| formula | symmetry | case | functional | remark | volume per atom [Å³/atom] | experiment |
|---|---|---|---|---|---|---|
| MgZnGe2O6 | R3, #146 | -2% equibiaxial strain in (0001) | MACE-MPA-0 (machine-learned potential) | - | 9.9 | - |
| Pd6ZnBBi | P-6, #174 | - | PBEsol | - | 14.7 | - |
| HfVO4 | Pc, #7 | -2% equibiaxial strain in (001) | PET-OMat-S (machine-learned potential) | - | 10.7 | - |
| TlRbAu2O4 | Amm2, #38 | - | MACE-MPA-0+D3(BJ) (machine-learned potential) | doubtful: it relaxed to a cell whose proportions differ from the given one's by over 8% | 20.0 | - |
| BaSrNb2O6 | P4/mmm, #123 | P = 20 GPa | PBEsol | - | 12.1 | - |
| ordered ZnS0.5Se0.5 | P3m1, #156 | +1% equibiaxial strain in (0001) | r2SCAN | - | 21.4 | - |
| AlCu | Pm-3m, #221 | - | PBE | - | 13.3 | AlCu (C2/m): volume 14.03 Å³/atom (diffraction) |
| ordered Cd0.5Mg0.5S | R3m, #160 | - | SevenNet-0 (machine-learned potential) | - | 24.6 | - |
| MnGa2GeO6 | P-6m2 | - | PET-OMat-S (machine-learned potential) | - | 11.5 | - |
| Zr3VO8 | Pm-3m | - | r2SCAN | - | 10.5 | - |
| Sr2SeSO2 | Cm | - | SevenNet-0 (machine-learned potential) | doubtful: the cells may differ in a second way, such as a distortion that only some of them made, so their differences needn't come from the stated change | 23.1 | - |
| FePtNi6 | Pmm2, #25 | +2% equibiaxial strain in (010) | PBEsol | - | 11.4 | - |